Computed values

optB88-vdW+SOC run on Mn2P [P4/nmm], on the lattice of Mn2As finished: density of states within about 0.2 eV of the Fermi level = 1.039 states/eV per atom, largest spin moment on one atom = 3.478 μB, largest orbital moment on one atom, in size = 0.021 μB [measured: Mn2P (P-62m): ordered moment = 0.84 μB (for Mn, the largest, on two thirds of the pyramidal Mn, by neutron diffraction, on a polycrystal)]
r2SCAN meta-GGA run on Co2ZnSi2 [P4/mbm] finished: density of states within about 0.2 eV of the Fermi level = 0.315 states/eV per atom
r2SCAN meta-GGA run on NiCo2Ge2 [R3m] finished: density of states within about 0.2 eV of the Fermi level = 0.489 states/eV per atom
r2SCAN meta-GGA run on Ru3WN4 [P3m1] finished: density of states within about 0.2 eV of the Fermi level = 0.514 states/eV per atom
r2SCAN meta-GGA run on PdMo2Si3 [Amm2] finished: density of states within about 0.2 eV of the Fermi level = 0.700 states/eV per atom
r2SCAN meta-GGA run on Cu2RuW [Cmcm] finished: density of states within about 0.2 eV of the Fermi level = 0.621 states/eV per atom
HSEsol run on Ga3NPSb [P3m1], at 6 GPa (remark: doubtful) finished: density of states within about 0.2 eV of the Fermi level = 0.080 states/eV per atom
DFT (PBEsol) run on WNbSiC3 [P3m1] finished: density of states within about 0.2 eV of the Fermi level = 0.437 states/eV per atom
HSE06 hybrid DFT run on Ir2HfSc [Cmmm] finished: density of states within about 0.2 eV of the Fermi level = 0.267 states/eV per atom, mean Fermi velocity = 8.092 10⁵ m/s
DFT (PBEsol) run on CaAgSiGe2 [I4mm] finished: density of states within about 0.2 eV of the Fermi level = 0.248 states/eV per atom, Drude plasma energy (mean over directions) = 5.399 eV, Drude plasma energy (in the basal plane) = 6.425 eV, Drude plasma energy (along c) = 2.214 eV, resistivity times mean free path, ρλ (mean over directions) = 18.56 10⁻¹⁶ Ω m², resistivity times mean free path, ρλ (in the basal plane) = 13.64 10⁻¹⁶ Ω m²
BEEF-vdW run on Mo5La [P4/mmm] finished: density of states within about 0.2 eV of the Fermi level = 1.083 states/eV per atom
DFT (PBEsol) run on PdCu4Sb [F-43m], +2.25% shear strain between [001] and [110] finished: density of states within about 0.2 eV of the Fermi level = 0.396 states/eV per atom, energy relative to the unstrained cell = 0.975 meV/atom, shear stress = 1.060 GPa
PBEsol+SOC run on Pd3CuSn2 [P4/mmm] finished: density of states within about 0.2 eV of the Fermi level = 0.463 states/eV per atom
LAK run on CuHf4GeN2 [P-6m2] finished: density of states within about 0.2 eV of the Fermi level = 0.292 states/eV per atom
r2SCAN meta-GGA run on Mn4TiSc [F-43m] (remark: doubtful) finished: density of states within about 0.2 eV of the Fermi level = 0.445 states/eV per atom, spin polarisation near the Fermi level = 54.25 %, elastic constant C11 = 248.5 GPa, elastic constant C12 = 116.6 GPa, elastic constant C44 = -191.7 GPa, largest spin moment on one atom = 1.451 μB
mBEEF run on Si7C [P-4m2], -2.4% biaxial strain in the (110) plane finished: density of states within about 0.2 eV of the Fermi level = 0.025 states/eV per atom, energy relative to the unstrained cell = 14.45 meV/atom, mean in-plane stress, positive in tension = -5.701 GPa
DFT-LDA run on Cu2InSnSb2 [R3m], on the lattice of Au2InSnSb2 finished: density of states within about 0.2 eV of the Fermi level = 0.535 states/eV per atom
vdW-DF3-opt1 run on AgBa2 [I4/mcm] finished: density of states within about 0.2 eV of the Fermi level = 1.262 states/eV per atom
DFT (PBEsol) run on GaPtV6 [Pm-3] (remark: doubtful) finished: density of states within about 0.2 eV of the Fermi level = 1.419 states/eV per atom
AM05 run on Ni2LaPC [Cmcm], on the lattice of LaNi2PN finished: density of states within about 0.2 eV of the Fermi level = 0.720 states/eV per atom
LDA+SOC run on GaAlNAs [P3m1] finished: density of states within about 0.2 eV of the Fermi level = 0.145 states/eV per atom
HSE06 hybrid DFT run on GaNiHf [I4mm] finished: density of states within about 0.2 eV of the Fermi level = 0.493 states/eV per atom, mean Fermi velocity = 4.641 10⁵ m/s, shear modulus (Hill average) = 59.10 GPa, Young's modulus (Hill average) = 156.0 GPa, elastic constant C11 = 198.2 GPa, elastic constant C12 = 113.0 GPa
DFT-LDA run on Eu2SeTe [Pmmn] finished: density of states within about 0.2 eV of the Fermi level = 1.842 states/eV per atom, spin polarisation near the Fermi level = 94.70 %, largest spin moment on one atom = 6.763 μB
MN15-L run on Ga3Mo [Pm-3m] finished: density of states within about 0.2 eV of the Fermi level = 0.977 states/eV per atom, mean Fermi velocity = 3.282 10⁵ m/s, largest spin moment on one atom = 0.012 μB
r2SCAN meta-GGA run on CuIrW [P4/nmm] finished: density of states within about 0.2 eV of the Fermi level = 0.650 states/eV per atom, Drude plasma energy (mean over directions) = 5.873 eV, Drude plasma energy (in the basal plane) = 6.522 eV, Drude plasma energy (along c) = 4.287 eV, resistivity times mean free path, ρλ (mean over directions) = 7.980 10⁻¹⁶ Ω m², resistivity times mean free path, ρλ (in the basal plane) = 6.374 10⁻¹⁶ Ω m²
r2SCAN-L run on Ta2ZrWGe2 [I4mm] finished: density of states within about 0.2 eV of the Fermi level = 0.551 states/eV per atom
HSE06 hybrid DFT run on Ti4Pt [R-3m] finished: density of states within about 0.2 eV of the Fermi level = 0.809 states/eV per atom
SCAN run on Pb2Si3C4Ge [R3m], at 6 GPa finished: density of states within about 0.2 eV of the Fermi level = 0.103 states/eV per atom
r2SCAN meta-GGA run on AgPtCa6 [Amm2], +2.25% uniaxial strain along [010] finished: density of states within about 0.2 eV of the Fermi level = 0.684 states/eV per atom, energy relative to the unstrained cell = 1.274 meV/atom, uniaxial stress, positive in tension = 0.609 GPa
DFT (PBEsol) run on ZrWGe2Si2 [C2/m] finished: density of states within about 0.2 eV of the Fermi level = 0.300 states/eV per atom, shear modulus (Hill average) = 118.5 GPa, Young's modulus (Hill average) = 282.9 GPa, Drude plasma energy (mean over directions) = 4.973 eV, resistivity times mean free path, ρλ (mean over directions) = 14.85 10⁻¹⁶ Ω m², Poisson's ratio (Hill average) = 0.194
DFT (PBEsol) run on ZrHf3N4 [P4/mmm] finished: density of states within about 0.2 eV of the Fermi level = 0.296 states/eV per atom, shear modulus (Hill average) = 165.9 GPa, Young's modulus (Hill average) = 415.9 GPa, elastic constant C11 = 493.4 GPa, elastic constant C12 = 235.0 GPa, elastic constant C13 = 115.7 GPa
HSE06 hybrid DFT run on RhZrHf2 [P4/mmm], +1.6% uniaxial strain along [110], other dimensions held finished: density of states within about 0.2 eV of the Fermi level = 0.709 states/eV per atom, mean Fermi velocity = 4.175 10⁵ m/s, energy relative to the unstrained cell = 3.562 meV/atom, uniaxial stress, positive in tension = 3.470 GPa